Calculated properties

Calculations on Ni₄LaCaGe₄ in P4/mmm with r²SCAN yield a volume per atom of 16.9 Å^3/atom.
Calculations on Sc₂AsSe in Pmmn with r²SCAN yield a volume per atom of 20.5 Å^3/atom.
Calculations on GaZnAu₄Sc₂ in R3̄m with r²SCAN yield a volume per atom of 17.6 Å^3/atom.
With r²SCAN+rVV10, we obtain for DyCe₂Rb₂S₆ in C2/m a volume per atom of 30.4 Å^3/atom.
Calculations on AlY₄At₅ in C2/m with r²SCAN+rVV10 yield a volume per atom of 36.2 Å^3/atom.
Calculations on Heusler GaZrNi₂ with r²SCAN yield a volume per atom of 13.9 Å^3/atom. As measured, it has a volume of 14.21 Å³/atom (diffraction).
Calculations on UY₃K₄Se₈ in R3̄m with r²SCAN+rVV10 yield a volume per atom of 29.0 Å^3/atom.
Calculations on FeGdNaH₆ in F4̄3m with r²SCAN yield a volume per atom of 8.9 Å^3/atom.
Calculations on In₂BiTeO₈ in Cmmm with r²SCAN yield a volume per atom of 13.1 Å^3/atom.
Calculations on CsAtBr4 in C2/c with r²SCAN+rVV10 yield a volume per atom of 38.2 Å^3/atom.
With r²SCAN, we obtain for Rh2WIn in P4/mmm a volume per atom of 15.5 Å^3/atom.
With r²SCAN+rVV10, we obtain for MoV₂Te₅Se in Cm a volume per atom of 25.1 Å^3/atom.
Calculations on CeLaH₂S₂ in P6̄m2 with r²SCAN yield a volume per atom of 17.8 Å^3/atom.
Calculations on Pu₂KO₇ in Cmmm with r²SCAN yield a volume per atom of 16.5 Å^3/atom.
With r²SCAN, we obtain for Bi₂PdFeZr₂ in I4̄2d a volume per atom of 21.2 Å^3/atom.
With r²SCAN, we obtain for Yb₄As₄O₁₁ in P1 a volume per atom of 14.3 Å^3/atom.
Calculations on PtRh₂Y in R3̄m with r²SCAN yield a volume per atom of 17.4 Å^3/atom.
With r²SCAN+U+rVV10, we obtain for MnGdCl₆ in C2 a volume per atom of 26.4 Å^3/atom.
Calculations on Tc₂Y in P6₃/mmc with r²SCAN yield a volume per atom of 18.3 Å^3/atom. Experiment gives it a volume of 18.43 Å³/atom (diffraction).
Calculations on Sn₂Pd₆Sb in P6̄2m with r²SCAN yield a volume per atom of 17.2 Å^3/atom.
Calculations on Pt₃Yb₅ in P6₃/mcm with r²SCAN yield a volume per atom of 23.6 Å^3/atom.
Calculations on InPd₈Y₃ in R3m with r²SCAN yield a volume per atom of 18.4 Å^3/atom.
Calculations on NpPb₂KBr₈ in P2/m with r²SCAN+rVV10 yield a volume per atom of 36.7 Å^3/atom.
Calculations on CrAcOSe₂ in C2/m with r²SCAN yield a volume per atom of 20.3 Å^3/atom.